We ran PBEsol on Sn3Ge2Si7 (Cm) and found that its bulk elastic modulus is 70 GPa. We ran HSE06 on Mg2ZnAs2 (P3m1) (-2.25% biaxial strain in the (0001) plane) and found that its calculated Eg^dir is 1.718 eV. We ran LAK on monoclinic Mg2CdSc6In3 (C2/m) (remark: doubtful: it includes the strain energy of another functional's geometry) and found that its enthalpy of formation is -0.33 eV per atom. We ran PBEsol on cubic Mn2GaGe (Fm-3m) and found that its density of electronic states g(E) within roughly 0.2 eV on either side of the Fermi level is 0.851 states/eV per atom, its mean carrier speed at the Fermi energy is 3.269 10⁵ m/s, its degree of spin polarisation around EF is -68.86 %, its GH is 53.02 GPa, its Hill Young's modulus EH is 144.9 GPa and its C11 is 230.3 GPa. We ran OFR2 on tetragonal HfIn2Zn (I-4m2) and found that its average volume per atom is 19.9 Å³/atom. We ran HSE06 on hexagonal TaRuGe (P-6m2) and found that its density of electronic states g(E) within roughly 0.2 eV on either side of the Fermi level is 0.358 states/eV per atom, its mean carrier speed at the Fermi energy is 7.837 10⁵ m/s, its GH is 100.8 GPa, its Hill Young's modulus EH is 266.1 GPa, its C11 is 439.2 GPa and its C12 is 242.5 GPa. When cubic LiCo2Si (Fm-3m) (in the LiRh2Si lattice) is calculated with r2SCAN, the magnetic moment is 0.00 Bohr magnetons per atom. We ran HSE06 on orthorhombic Ti2MnFePt4 (Cmmm) and found that its magnetic moment is 0.98 Bohr magnetons per atom. When rhombohedral Sc2Rh3Ge (R-3m) is calculated with PBEsol, the enthalpy of formation is -0.89 eV per atom. We ran LDA on orthorhombic HfMoB2 (Amm2) and found that its average volume per atom is 11.0 Å³/atom. When rhombohedral Y2SeH4 (R-3m) (in the Y2SH4 lattice) is calculated with r2SCAN, the ε(0) is 15.3. When tetragonal Ga5AsSb4 (I-4m2) is calculated with HSE06, the calculated VBM–CBM gap is 0.69 eV. Experiment gives GaAs0.2Sb0.8 (alloy, F-43m) a band gap of 0.68 eV (polycrystal, 300 K, optical). We ran r2SCAN on B1 HfN (uniaxially strained by +2.4% along [111]) and found that its density of electronic states g(E) within roughly 0.2 eV on either side of the Fermi level is 0.298 states/eV per atom, its mean carrier speed at the Fermi energy is 10.86 10⁵ m/s, its energy relative to the unstrained structure is 6.933 meV per atom and its uniaxial stress (tension positive) is 7.761 GPa. We ran PET-OMat-S (machine-learned potential) on ScPdGa5 (P4/mmm) and found that its average volume per atom is 17.8 Å³/atom. We ran HSE06 on tetragonal SiAs (I4mm) (in the GeAs lattice) and found that its calculated VBM–CBM gap is 0.00 eV. As measured, unstrained SiAs (C2/m) has a band gap of 1.45 eV (powder, diffuse reflectance). We ran r²SCAN+D3(BJ)-ATM on monoclinic CsHTe (P2_1/m) and found that its enthalpy of formation is -0.68 eV per atom. When RbCdIrBr4Cl2 (C2) (+1.2% biaxial strain in the (100) plane) is calculated with optB88-vdW, the energy relative to the unstrained structure is 0.557 meV per atom and the average in-plane normal stress (+ tensile, − compressive) is 0.211 GPa. We ran HSEsol on cubic CaF2 (Fm-3m) (under +3.38% shear between [001] and [110]) and found that its calculated VBM–CBM gap is 9.30 eV. In experiments on unstrained CaF2 (Fm-3m), the band gap is 12.2 eV. We ran PBEsol on L12 Mg3In (Pm-3m) and found that its electron-phonon resistivity at 300 K is 5.9 micro-ohm cm. When V2AuC (R3m) is calculated with SOGGA, the calculated VBM–CBM gap is 0.00 eV. We ran r2SCAN on tetragonal In3Ga2AlAs6 (P-4m2) and found that its harmonic average of the effective mass of holes over crystal directions is 0.099 m_e. We ran r2SCAN on L12 Ni3Ge (-1.5% (111) biaxial strain) (remark: without LO-TO splitting) and found that its ω_max(Γ) is 318 cm-1. When orthorhombic ZrV2GaN (Cmcm) is calculated with vdW-DF-cx (remark: doubtful: it includes the strain energy of another functional's geometry), the enthalpy of formation is -0.91 eV per atom. We ran SCAN+rVV10 on rhombohedral IrAlF6 (R-3) and found that its me* is 3.54 m_e.